As2BeCa2 [Ibam], temperature: 300, grain: 50 | Boltzmann equation in PET-MAD, on a structure that the potential relaxed and DFT didn't | relative weight of the Wigner coherence term in κ_lat at 300 K (BTE with an ML interatomic potential) 4 % | MLIP-BTE ratio of four-phonon to total scattering for heat-conducting modes at T = 300 K 10 % | cutoff MFP giving half of the total lattice thermal conductivity at 300 K by the BTE with a machine-learned force field 18.9 nm | direction-averaged κ_L for 50 nm grains at 300 K from the phonon BTE with an MLIP 2.68 W m-1 K-1
As2OSr4 [I4/mmm] | DFT-HSE06 | computed energy band gap 1.83 eV
FeGa6Mo [Pmn21] | DFT-r2SCAN | total magnetic moment per atom 0.00 μB/atom
AsCsIn2S2 [P-4m2] | r²SCAN+rVV10 | ΔE_f -0.87 eV/atom
GeRhTa [Pnma] | DFT-r2SCAN | ΔE_f -0.59 eV/atom
Pd2Si2Y [I4/mmm] | anisotropic Eliashberg theory in r²SCAN | superconducting transition temperature from anisotropic Eliashberg theory with the r2SCAN functional 0.3 K; vs experiment: superconducting temperature 0.46 K
CNOZr3 [Imm2] | DFT-r2SCAN | computed energy band gap 0.00 eV
LiZrNSe [Pmmn] | r²SCAN+rVV10 | minimum optical vibrational frequency 81 1/cm | highest zone-centre vibrational frequency including the LO shift 689 1/cm | total width of the hyperbolic bands 461 1/cm
LiCd2Ge [Fm-3m] | DFT-r2SCAN | volume per atom 19.7 Å³ per atom
Ca2RhAl [R3m] | DFT-r2SCAN | total magnetic moment per atom 0.00 μB/atom
ScIn(BO3)2 [R-3] | DFT-r2SCAN | heavier-carrier mean m* 1.73 m0 | heavier-to-lighter carrier mean effective mass ratio 2.30
IS2SbSr [P212121] | r²SCAN+rVV10 | ΔE_f -1.22 eV/atom